- MnGa2Se4 (space group I-4), +0.5% uniaxial strain along [001]: HSE06 energy at which optical absorption first reaches 10 per micrometre 3.617 eV, reflectivity at 589 nm 19.54 %, index of refraction at 589 nm 2.584, absorption index k at 589 nm 0.000, index of refraction at 193 nm 2.449, absorption index k at 193 nm 1.737
- yttrium carbide Y4C3 (space group I-43d), under 1.5 GPa pressure: r2SCAN energy at which optical absorption first reaches 10 per micrometre 1.652 eV, reflectivity at 589 nm 44.57 %, index of refraction at 589 nm 4.515, absorption index k at 589 nm 1.471, index of refraction at 193 nm 1.967, absorption index k at 193 nm 1.626
- CsKTeF6 (space group P312), +2.4% shear strain between [0001] and [11-20]: DD-RSH-CAM energy at which optical absorption first reaches 10 per micrometre 8.525 eV, reflectivity at 589 nm 2.742 %, index of refraction at 589 nm 1.397, absorption index k at 589 nm 0.000, index of refraction at 193 nm 1.506, absorption index k at 193 nm 0.000
- aluminum bismuth oxide AlBiO3 (space group C2/m): HSE06 energy at which optical absorption first reaches 10 per micrometre 4.243 eV, reflectivity at 589 nm 14.78 %, index of refraction at 589 nm 2.249, absorption index k at 589 nm 0.000, index of refraction at 193 nm 2.605, absorption index k at 193 nm 1.371
- Al2In3P3Sb2 (space group Imm2), lattice parameters set to In3Al2As3Sb2 values: r2SCAN energy at which optical absorption first reaches 10 per micrometre 2.027 eV, reflectivity at 589 nm 35.87 %, index of refraction at 589 nm 3.908, absorption index k at 589 nm 0.536, index of refraction at 193 nm 1.112, absorption index k at 193 nm 2.287
- rubidium tantalum niobium nitride Rb4TaNb3N8 (space group P-4), lattice parameters set to K4TaNb3N8 values: r2SCAN energy at which optical absorption first reaches 10 per micrometre 2.909 eV, reflectivity at 589 nm 21.84 %, index of refraction at 589 nm 2.755, absorption index k at 589 nm 0.000, index of refraction at 193 nm 2.187, absorption index k at 193 nm 1.158
- calcium oxide CaO (space group P63mc): PBEsol energy at which optical absorption first reaches 10 per micrometre 4.718 eV, reflectivity at 589 nm 10.12 %, index of refraction at 589 nm 1.933, absorption index k at 589 nm 0.000, index of refraction at 193 nm 1.919, absorption index k at 193 nm 1.322 [expt.: CaO (Fm-3m): refractive index = 1.837 (at 600 nm)]
- beta-GaSe (space group P63/mmc), +0.5% uniaxial strain along [0001]: r2SCAN+D3(BJ) energy at which optical absorption first reaches 10 per micrometre 3.155 eV, reflectivity at 589 nm 24.61 %, index of refraction at 589 nm 2.968, absorption index k at 589 nm 0.045, index of refraction at 193 nm 1.858, absorption index k at 193 nm 2.019 [expt.: unstrained GaSe (phase not stated): refractive index = 3 (at 514 nm)]
- O3S (space group P6322): TASK energy at which optical absorption first reaches 10 per micrometre 2.952 eV, reflectivity at 589 nm 16.57 %, index of refraction at 589 nm 2.361, absorption index k at 589 nm 0.151, index of refraction at 193 nm 2.123, absorption index k at 193 nm 0.339
- CaBi2GeO6 (space group R3), on the lattice of CaBi2NbO6: QSGW energy at which optical absorption first reaches 10 per micrometre 4.963 eV, reflectivity at 589 nm 14.14 %, index of refraction at 589 nm 2.205, absorption index k at 589 nm 0.000, index of refraction at 193 nm 2.800, absorption index k at 193 nm 1.265
- BaNbO6Sb (space group P312): HLE17 energy at which optical absorption first reaches 10 per micrometre 3.727 eV, reflectivity at 589 nm 12.02 %, index of refraction at 589 nm 2.062, absorption index k at 589 nm 0.000, index of refraction at 193 nm 1.777, absorption index k at 193 nm 0.518
- silver lithium titanium sulfide Ag2Li2TiS4 (space group I-42m), uniaxial strain ε = +2% along [001]: PBE0 energy at which optical absorption first reaches 10 per micrometre 4.020 eV, reflectivity at 589 nm 16.05 %, index of refraction at 589 nm 2.337, absorption index k at 589 nm 0.000, index of refraction at 193 nm 1.329, absorption index k at 193 nm 1.192
- MgTe (space group F-43m): revPBE0 energy at which optical absorption first reaches 10 per micrometre 4.916 eV, reflectivity at 589 nm 14.67 %, index of refraction at 589 nm 2.242, absorption index k at 589 nm 0.000, index of refraction at 193 nm 2.198, absorption index k at 193 nm 2.546
- Al3AsInSb3 (space group Amm2): r2SCAN energy at which optical absorption first reaches 10 per micrometre 2.145 eV, reflectivity at 589 nm 36.99 %, index of refraction at 589 nm 4.060, absorption index k at 589 nm 0.411, index of refraction at 193 nm 0.915, absorption index k at 193 nm 2.364
- TeSe3O8 (space group Pm), +1% uniaxial strain along [010]: HSE06+D3(BJ) energy at which optical absorption first reaches 10 per micrometre 5.166 eV, reflectivity at 589 nm 12.38 %, index of refraction at 589 nm 2.086, absorption index k at 589 nm 0.000, index of refraction at 193 nm 2.509, absorption index k at 193 nm 1.255
- AuBSe2 (space group I-42d): evGW0@PBEsol energy at which optical absorption first reaches 10 per micrometre 2.508 eV, reflectivity at 589 nm 33.24 %, index of refraction at 589 nm 3.716, absorption index k at 589 nm 0.155, index of refraction at 193 nm 2.222, absorption index k at 193 nm 1.496